Calculated properties

crystal & symmetry & case & theory & remark & result & measured \\
\hline
wurtzite boron nitride & - & - & HSE06 & - & calculated widest band gap in the vicinity of the Fermi level 6.517 eV; calculated HOMO-LUMO gap 6.517 eV & BN (h-BN, P63/mmc): band gap = 6.1 eV \\
Y3GaSe2 & #71 & - & optPBE-vdW & doubtful: it includes the strain energy of another functional's geometry & ΔEf -1.50 eV/atom & - \\
VWAl(11-20) surface & #156 & 8.7 Å film & PBEsol & - & surface formation energy 2.69 J/m2 & - \\
Ti5Al2C3 MAX phase & - & - & optB86b-vdW & - & average DOS within approximately ±0.4 eV of the Fermi level 0.362 states/eV per atom & - \\
MgZnGa2Al2O8 & #44 & neutral point defect Ga_Al, 28-atom cell & LDA & - & calculated widest band gap in the vicinity of the Fermi level 3.452 eV; calculated HOMO-LUMO gap 3.452 eV & - \\
W2B & I4/mcm & Mn substituting for W, 25% Mn & WC & - & average DOS within approximately ±0.4 eV of the Fermi level 0.590 states/eV per atom; spin polarization near the Fermi level -7.64 %; total spin moment ms of the cell 1.388 Bohr magnetons; maximum local spin moment 1.418 Bohr magnetons & - \\
NaLiMnI2Br2 & #5 & - & r²SCAN & - & harmonic average of the effective mass of holes over crystal directions 2.233 m₀; G_Hill 4.63 GPa; VRH-averaged elastic modulus E 11.77 GPa; maximum local spin moment 4.490 Bohr magnetons; Hill-averaged Poisson ratio 0.271; longitudinal acoustic velocity (polycrystalline average) 2.054 km/s & - \\
Mg3Y3PtAgAl & #174 & - & PBEsol & - & average DOS within approximately ±0.4 eV of the Fermi level 0.693 states/eV per atom & - \\
Ag14InSn & #123 & neutral point defect Ar_i, 32-atom cell, from the pure elements & r2SCAN+rVV10 & - & defect formation energy 6.59 eV & - \\
MnNi2 & - & (001)-oriented slab, about 11 Å thick ({100} on the underlying cubic axes), with Pd for the outermost Mn & BEEF-vdW & - & net spin moment 0.97 μB per atom & - \\
PtNi2 & - & (010) film, about 11 Å thick, with Fe for the outermost Ni & r²SCAN & - & average DOS within approximately ±0.2 eV of the Fermi level 0.904 states/eV per atom; spin polarization near the Fermi level -76.99 %; maximum local spin moment 3.414 Bohr magnetons & - \\
rock-salt SnSe & Fm-3m & Si substituting for Se, 1 in 16 & r²SCAN & doubtful & substitution energy 2.24 eV & - \\
La2Ru2Ir2AsP3 & #5 & - & MACE-MPA-0 (machine-learned potential) & - & highest Γ-point phonon frequency of the simulation cell 340.1 1/cm; energy of mixing ΔE_mix (reference states: LaRuIrAs2 and LaRuIrP2, both in space group I-4m2) -13.90 meV/atom & - \\
Sn3GeSi10 & #8 & neutral point defect v_Si (site 6 of 10), 42-atom cell, from the pure elements & r2SCAN+SOC & doubtful: it includes the strain energy of another functional's geometry & defect formation energy 2.28 eV & - \\
cementite-type Cr3C(010) surface & - & 16.5 Å film & PET-OMat-S (machine-learned potential) & - & surface formation energy 3.22 J/m2 & - \\
Cd4ZnTe5 & #82 & neutral point defect Zn_Cd, 30-atom cell & DD-PBE0+SOC & - & calculated widest band gap in the vicinity of the Fermi level 1.304 eV; calculated HOMO-LUMO gap 1.304 eV & undoped Cd4ZnTe5 (alloy, F-43m): band gap = 1.57 eV (300 K, optical transmission cut-on) \\